First-principles data

Li2Pt3Si (space group R-3m) / DFT (r2SCAN) / density: 11.23 g/cm³ / energy above competing phases: 26 meV/atom / cohesive energy: 4.88 eV/atom / states at Fermi level: 0.27 per eV per atom
Cu3BeS4 (space group I-42m), (110) surface / DFT (r2SCAN) (remark: on the CuBeS2 side of (110), O next to Be, H to S) / barrier to splitting adsorbed H2O in r2SCAN: 0.85 eV / energy of H2O's fragments side by side in r2SCAN: -0.45 eV / transition-state energy for splitting H2O in r2SCAN: -0.324 eV
As2P2S7 (space group No. 14) / hybrid DFT (HSE06) / calculated band gap: 3.29 eV
Ti2Mn3Si (space group P63/mmc), (11-20) surface / DFT (r2SCAN) / work function: 3.81 eV
Hf5Ir3 (space group No. 193) / DFT (r2SCAN) / formation energy: -0.85 eV per atom
Pd5AuIn3 (space group P63/mcm), (10-10) surface / the study of adsorption in the RPA (on RPBE's orbitals and structures) / energy of CO on one atom less that at its best other site, in the RPA: 0.15 eV / energy of H on one atom less that at its best other site, in the RPA: 0.68 eV
Pt3Au7 (space group No. 12) / DFT (r2SCAN) / formation energy: 0.04 eV per atom
(111)-oriented Ti2Zn2Al surface (space group No. 65) / the study of adsorption in BEEF-vdW (on RPBE's structures) / spread of the adsorption energy of CO over BEEF-vdW's ensemble: 0.15 eV
TiNbAlC (space group No. 164) / DFT (r2SCAN) / bulk modulus: 166 GPa [observed: TiNbAlC (alloy, P63/mmc): bulk modulus 183 GPa (synchrotron XRD in diamond anvil cell)]
Li2SrGeS4 (space group No. 121) / DFT (r2SCAN) / calculated least direct gap: 2.56 eV [observed: band gap 3.75 eV (tetragonal)]
chalcopyrite magnesium silicon phosphide (space group No. 122) / HSE06 with spin-orbit coupling where it matters, at 300 K / density-of-states mass of the holes in HSE06: 0.46 mₑ
LaYTe3 (space group No. 63) / HSE06 with spin-orbit coupling where it matters, averaged at 300 K, over all directions / mean hole mass in HSE06: 0.38 mₑ
ordered In1.5Ga0.5O3 (space group No. 148) / r2SCAN, from the elastic constants / longitudinal sound speed of a polycrystal: 6.27 km/s / shear sound speed of a polycrystal: 3.21 km/s / Debye temperature from the elastic constants: 462 K
LiNdTiO4 (space group No. 129) / DFT (r2SCAN) (remark: with most of the surface rearranged) / elongation of the equilibrium shape: 1 / flatness of the equilibrium shape: 1.13 / share of the equilibrium shape on its main form of face: 52 % / mean surface energy of the equilibrium shape: 1.05 J/m² / formation energy of a 5 nm particle: -3.186 eV per atom / sphericity of the equilibrium shape: 0.92
BaGaSi (space group P-6m2) / DFT (r2SCAN) / formation energy: -0.56 eV per atom
Cd2Sb2O7 (cadmium pyroantimonate) (space group No. 227) / QSGW / least direct gap by QSGW: 3.90 eV